crystal	space group	case	theory	remark	result	measured
Rh4Ni	I4/mmm	(0 0 1) face, 18.2 Å slab	HSE12s	-	calculated energy gap 0.00 eV	-
CsK4H5	C2/m	(100) surface, 11.7 Å film	HSEsol	-	calculated smallest direct gap 3.555 eV	-
HfZr2NbN4	I-4m2	neutral Nb-on-Zr antisite (site 1 of 2), 32-atom cell	r2SCAN	-	DOS within ~0.4 eV of E_F 0.382 states/eV per atom	-
Ca2Rh3As	R-3m	Ni-on-Rh substitution, site fraction 1/12	LDA	-	DOS within ~0.4 eV of E_F 0.554 states/eV per atom	-
rhombohedral molybdenum diboride	-	W-on-Mo substitution, site fraction 1/8	optB88-vdW	-	DOS within ~0.4 eV of E_F 0.299 states/eV per atom	-
Sc4InGeC2	P-6m2	(11-20) face, 4.9 Å slab	HSE12+SOC	doubtful: it includes the strain energy of another functional's geometry	γ_surf 1.61 J/m^2	-
Li2BaGeO4	I-42m	(1 0 0) face, 10.8 Å slab	PBEsol	-	IP 5.93 eV	-
TaRuPd2	P4/mmm	Ni-on-Ru substitution, site fraction 1/8	HSE06	-	DOS within ~0.4 eV of E_F 0.412 states/eV per atom	-
ordered Hg0.25Zn0.75S0.75Se0.25	R3m	(11-20) face, 5.9 Å slab	HSE06	-	electron affinity 3.71 eV	-
A15 Nb3Si	-	Cu-on-Nb substitution, site fraction 1/24	PBEsol	-	DOS within ~0.4 eV of E_F 0.870 states/eV per atom	-
zinc-blende cadmium selenide	-	-	PBEsol	-	mean atomic volume 28.0 Å^3/atom	CdSe (P63mc): volume = 28.05 Å³/atom (diffraction)
CaCo4P2	P4_2/mnm	-	PBEsol	-	DOS within ~0.4 eV of E_F 0.957 states/eV per atom	-
Mg2Cd2S3Te	P3m1	(11-20) surface, 10.5 Å film	HSE06	-	mean distance to the closest neighbouring atom 2.490 Å; geometric slab thickness excluding atomic radii 9.778 Å; minimum interatomic distance 2.343 Å	-
In3Ga2AlSb6	Pmm2	-	r2SCAN	-	lattice parameter along the a axis 4.489 Å; lattice constant b 4.489 Å; c lattice constant 19.07 Å	-
Nb5Se4	I4/m	W-on-Nb substitution (12-fold site), site fraction 1/15	PBEsol	doubtful: the average over energy may be far from the value at the Fermi level itself, and can even change the other way	DOS within ~0.4 eV of E_F 0.561 states/eV per atom	-
Zr2Ti3C5	R-3m	neutral C vacancy (site 3 of 3), 40-atom cell	PBEsol	-	DOS within ~0.4 eV of E_F 0.214 states/eV per atom	-
Ca3Ag2Zn	P4/mmm	Zr-on-Ca substitution (next to 4 Ag and 4 Zn), site fraction 1/12	r2SCAN	-	DOS within ~0.4 eV of E_F 0.611 states/eV per atom	-
ordered Hg0.375Zn0.625S	Pm	neutral antisite Hg on the Zn sublattice (site 2 of 5), periodic cell with 32 atoms	r2SCAN	-	average nearest-neighbor outward relaxation at the defect site 0.161 Å; greatest distance moved by any host atom 0.201 Å	-
Ti8Ta6Al	R-3	(10-11) face, 11.8 Å slab	HISS	-	DOS within ~0.2 eV of E_F 0.675 states/eV per atom	-
ordered Hf0.5Ti0.5O2	I4_1md	-	HSEsol	-	calculated energy gap 3.87 eV	Hf0.5Ti0.5O2 (orthorhombic, Pbcn): optical gap = 3.42 eV (nanostructure, nanocrystalline sputtered film, allowed indirect transition, optical transmission)
α-germanium monoselenide	Pnma	Fe-on-Ge substitution, site fraction 1/16	rVV10	-	total spin magnetic moment of the cell 4 μB; largest local spin magnetic moment μ_spin 3.185 μB	-
Mn2FeB2	P4/mbm	-	r2SCAN	doubtful: it includes the strain energy of another functional's geometry	formation enthalpy -0.30 eV per atom	-
Ca2SnO4	Pbam	(100) surface, 5.7 Å film	MACE-MPA-0 (machine-learned potential)	-	γ_surf 1.52 J/m^2	-
CdHg5S2Se2Te2	C2	-	Stillinger-Weber (force field)	-	Voigt–Reuss–Hill shear modulus 18.71 GPa; Hill Young's modulus E_H 49.98 GPa; maximum zone-centre vibrational frequency of the computational cell 341.6 cm⁻¹; ΔE_mix vs. Imm2 Cd3SSeTe and Imm2 Hg3SSeTe -8.773 meV/atom; Hill-averaged Poisson ratio 0.336; polycrystalline P-wave velocity 3.138 km/s	-
WRu3Si2	P4/mmm	-	r2SCAN	-	lattice parameter along the a axis 2.864 Å; c lattice constant 9.571 Å; calculated density 11.49 g/cm3; mean distance to the closest neighbouring atom 2.519 Å; minimum interatomic distance 2.455 Å	-
Ta3Mo4Cr	P4/mmm	-	SevenNet-0 (machine-learned potential)	without LO-TO splitting	highest phonon wavenumber at q = 0 (without LO–TO splitting) 178 cm⁻¹	-
potassium hexabromoiridate(IV) (K2IrBr6)	Fm-3m	(1 1 1) face, 5.9 Å slab	HISS+SOC	-	work function Φ 6.40 eV	-
InAu2SbBi2	R3m	(11-20) face, 7.1 Å slab	HSE06	doubtful	DOS within ~0.2 eV of E_F 0.332 states/eV per atom	-
Nb11Mo	Cmmm	-	PET-OMAD-S (machine-learned potential)	-	formation enthalpy -0.02 eV per atom	-
ordered Zr2Al0.75In0.25	Imm2	-	PBEsol	-	formation enthalpy -0.35 eV per atom	-
sodium tetrathiotantalate (Na3TaS4)	I-42m	Cd-on-Na substitution (site 1 of 2), site fraction 1/15	PBEsol	doubtful: the moment doesn't fit the electron count, so bands are partly filled on this k-mesh	total spin magnetic moment of the cell 0.750 μB; largest local spin magnetic moment μ_spin 0.091 μB	-
ScPdSn	P-62c	neutral missing Pd atom (10-fold site), periodic cell with 36 atoms	HSE06	-	DOS within ~0.4 eV of E_F 0.307 states/eV per atom	-